First-principles data

## MgCdZnTeO6 (No. 146)
r2SCAN+D3(BJ)-ATM results
ε(0): 11.9

## NaLi2AcP2 (No. 164)
GGA-PBEsol results
c13: 25.92 GPa
c33: 94.90 GPa
c44: 46.51 GPa
Poisson's ratio νH in the Hill approximation: 0.184
longitudinal acoustic velocity (polycrystalline average): 4.886 km/s
transverse sound velocity vt of the polycrystalline aggregate: 3.041 km/s

## Li3YAs2 (No. 164)
vdW-DF2 results
hole effective mass (harmonic mean over directions): 0.281 m_e

## AuZn5 (No. 189), -1.5% biaxial strain in the (0001) plane
r2SCAN+rVV10 results
theoretical band gap: 0.00 eV

## V8Rh (I4/mmm)
GGA-PBEsol results
electronic DOS in a window of about ±0.2 eV centered on the Fermi energy: 1.119 states/eV per atom
Voigt–Reuss–Hill shear modulus: 63.14 GPa
VRH Young's modulus: 172.5 GPa
c11: 335.7 GPa
c12: 148.2 GPa
c13: 161.4 GPa

## SrN6 (Fddd), at 5 GPa
HSE06 hybrid DFT results
remark: without LO-TO splitting
ω_max(Γ): 2260 cm^-1

## TaV4 (I4/m)
r2SCAN meta-GGA results
electronic DOS in a window of about ±0.4 eV centered on the Fermi energy: 1.516 states/eV per atom
maximum zone-centre phonon frequency ω_max of the modelled cell: 222.3 cm^-1

## MgCuIn (No. 216)
GGA-PBEsol results
B0: 65 GPa

## Cs2CaICl3 (No. 71)
HSE06 hybrid DFT results
remark: doubtful
hole effective mass (harmonic mean over directions): 1.771 m_e

## TiVInC (No. 187)
PET-OMAD-S (machine-learned potential) results
formation enthalpy: -0.59 eV per atom

## VWCo2Sb2 (P-4m2)
r2SCAN meta-GGA results
a: 4.154 Å
unit-cell edge length c: 5.846 Å
density ρ: 9.815 g/cm3
mean nearest-neighbour distance: 2.516 Å

## TeAsBr (No. 186)
DFT-LDA results
hole effective mass (harmonic mean over directions): 0.517 m_e
Voigt–Reuss–Hill shear modulus: 19.50 GPa
VRH Young's modulus: 48.94 GPa
c11: 74.90 GPa
c12: 24.65 GPa

## VCl2 (No. 12)
HISS results
maximum atom-resolved spin moment: 2.634 Bohr magnetons

## K2NaLiSSe (Pmm2)
DFT-LDA results
V/N: 23.5 Å^3/atom

## CrNi5 (No. 189)
GGA-PBEsol results
theoretical band gap: 0.00 eV

## VPt (No. 221)
GGA-PBEsol results
electronic DOS in a window of about ±0.2 eV centered on the Fermi energy: 1.663 states/eV per atom
avg. Fermi velocity vF: 3.203 10⁵ m/s
degree of spin polarisation around EF: 48.35 %
maximum atom-resolved spin moment: 1.592 Bohr magnetons
relative energy vs. the Pmma polymorph: 386.2 meV per atom

## LiSc2BiO6 (No. 146), at 8 GPa
r2SCAN meta-GGA results
V/N: 11.4 Å^3/atom

## 3R-WS2 (R3m)
rev-vdW-DF2 results
V/N: 18.0 Å^3/atom
experiment: volume = 17.74 Å³/atom (diffraction)

## CdZn3S3Te (No. 8)
Stillinger-Weber (force field) results
lowest Γ-point phonon frequency excluding acoustic modes (imaginary reported as negative): 76.84 cm^-1

## AgAlSe2 (P63/mmc)
PBEsol+SOC results
V/N: 22.8 Å^3/atom
experiment: AgAlSe2 (I-42d): volume = 23.83 Å³/atom (diffraction)

## BaLaNi2As2 (No. 164)
r2SCAN meta-GGA results
a: 4.147 Å
unit-cell edge length c: 8.959 Å
density ρ: 6.764 g/cm3
mean nearest-neighbour distance: 2.686 Å

## Na5Ga2 (No. 166), on the lattice of Na5Sn2
GGA-PBEsol results
electronic DOS in a window of about ±0.2 eV centered on the Fermi energy: 0.510 states/eV per atom

## ordered In0.5Al0.5P (No. 115), +1.5% biaxial strain in the (100) plane
DFT-LDA results
V/N: 22.8 Å^3/atom

## MgHg2Se3 (No. 186)
BLYP+SOC results
remark: doubtful: it includes the strain energy of another functional's geometry
formation enthalpy: -0.50 eV per atom

## Ta2NbWRu2 (No. 65), -1.5% uniaxial strain along [001]
optB88-vdW results
electronic DOS in a window of about ±0.2 eV centered on the Fermi energy: 0.732 states/eV per atom

## ordered MgSe0.5Te0.5 (No. 166), at 4 GPa
B3PW91 results
theoretical minimum direct energy gap: 2.662 eV

## InGa2P3 (No. 156), +1.6% biaxial strain in the (0001) plane, other dimensions held
SG4 results
E_strain: 5.977 meV per atom
direction-averaged in-plane stress σip (positive for tension): 2.796 GPa

## In7N2P4As (R3m), -2.25% uniaxial strain along [11-20], other dimensions held
r2SCAN meta-GGA results
E_strain: 4.543 meV per atom
σ (uniaxial, tension positive): -2.900 GPa

## ScAlPAs (No. 160), -1% biaxial strain in the (11-20) plane
r2SCAN meta-GGA results
V/N: 24.2 Å^3/atom

## Sc2AlN3 (No. 12)
HSE06 hybrid DFT results
electron effective mass: 0.33 m_e

## Mg2CdN2 (No. 139)
r2SCAN-L results
V/N: 12.8 Å^3/atom

## RbLiMgSe2 (No. 119)
DD-RSH-CAM results
theoretical band gap: 4.41 eV